DFT results

anti-Th3P4-type La$_{4}$Sb$_{3}$ by r²SCAN -> volume 32.8 Å³ per atom; vs observed: volume 32.08 Å³/atom (diffraction)
tetragonal ZnWO$_{2}$Cl$_{4}$ (I-4m2, tetragonal) by r2SCAN+D4 -> volume 22.1 Å³ per atom
tetragonal Zn$_{2}$SeBr$_{2}$ (P-4m2, tetragonal) by HSE06+D3 -> volume 25.7 Å³ per atom
LiNO3·H2O (Imm2) by vdW-DF3-opt2 -> volume 9.4 Å³ per atom
tetragonal IrPt$_{2}$Be$_{2}$Zn (P4/mmm, tetragonal) by GGA-PBEsol -> volume 11.9 Å³ per atom
příbramite (CuSbSe$_{2}$) by HSE06+D3 -> volume 22.7 Å³ per atom
cubic NaZrTcH$_{6}$ (F-43m, cubic) by r²SCAN -> volume 8.5 Å³ per atom
cubic PtSbAs (P2$_{1}$3, cubic) by r²SCAN -> volume 20.4 Å³ per atom
Pt2B (P63/mmc) by r2SCAN+rVV10 -> volume 12.6 Å³ per atom
orthorhombic LiSrGe$_{2}$ (Pnma, orthorhombic) by r2SCAN+rVV10 -> volume 22.8 Å³ per atom
hexagonal YSiB (P6$_{3}$/mmc, hexagonal) by r²SCAN -> volume 15.1 Å³ per atom
tetragonal Be$_{3}$As$_{2}$ (P4$_{2}$/nmc, tetragonal) by r²SCAN -> volume 14.8 Å³ per atom
H4BIO4 (P21) by r2SCAN+D4 -> volume 13.3 Å³ per atom
hexagonal Tc$_{6}$CoGe (P-6m2, hexagonal) by r²SCAN -> volume 13.6 Å³ per atom
LiTlSb2 (Pmmm) by r2SCAN+rVV10 -> volume 26.4 Å³ per atom
cubic Sm$_{3}$GeC (Pm-3m, cubic) by r²SCAN -> volume 24.1 Å³ per atom
rhombohedral Cs$_{3}$(PF$_{6}$)$_{2}$Br (R-3c, rhombohedral) by r2SCAN+rVV10 -> volume 20.0 Å³ per atom
TaNiH (Cmc21) by r²SCAN -> volume 10.4 Å³ per atom
orthorhombic Ca$_{2}$RuO$_{4}$ (Cmce, orthorhombic) by r²SCAN -> volume 12.4 Å³ per atom; vs observed: Ca2RuO4 (Pbca): volume 12.69 Å³/atom (diffraction)
tetragonal AlVO$_{4}$ (P4$_{2}$/mmc, tetragonal) by r²SCAN -> volume 10.5 Å³ per atom
Lu6NiCu5Si6 (P-62m) by r²SCAN -> volume 17.3 Å³ per atom
orthorhombic Ba$_{3}$GeO (Imma, orthorhombic) by HSE -> volume 31.0 Å³ per atom
Sc2Ni2Sn (Immm) by r²SCAN -> volume 17.1 Å³ per atom; vs observed: Sc2Ni2Sn (P4/mbm): volume 17.00 Å³/atom (diffraction)
cubic Laves phase LaAl$_{2}$ (Fd-3m, cubic) by r²SCAN -> volume 22.4 Å³ per atom
orthorhombic Mg$_{2}$Cu (Fddd, orthorhombic) by r2SCAN+rVV10 -> volume 17.6 Å³ per atom; vs observed: volume 18.22 Å³/atom (diffraction)
tetragonal La$_{2}$DyAl (I4/mmm, tetragonal), spin polarization neglected by r²SCAN -> volume 29.5 Å³ per atom
hexagonal BaSi$_{2}$ (P6/mmm, hexagonal) by r2SCAN+rVV10 -> volume 24.9 Å³ per atom; vs observed: volume 26.87 Å³/atom (diffraction)
tetragonal ZrTi$_{2}$Tc$_{2}$ (I4/mmm, tetragonal) by LDA -> volume 15.6 Å³ per atom
tetragonal PdSe (P4$_{2}$/m, tetragonal) by r²SCAN -> volume 20.1 Å³ per atom; vs observed: PdSe (P42/mbc): volume 19.50 Å³/atom (153 K, diffraction)
Ti3Mo2Zn (P-3m1) by r²SCAN -> volume 15.5 Å³ per atom
hexagonal TaSb (P-6m2, hexagonal) by GGA-PBEsol -> volume 20.5 Å³ per atom
tetragonal BaAg$_{2}$Bi$_{2}$ (P4/nmm, tetragonal) by r²SCAN -> volume 29.4 Å³ per atom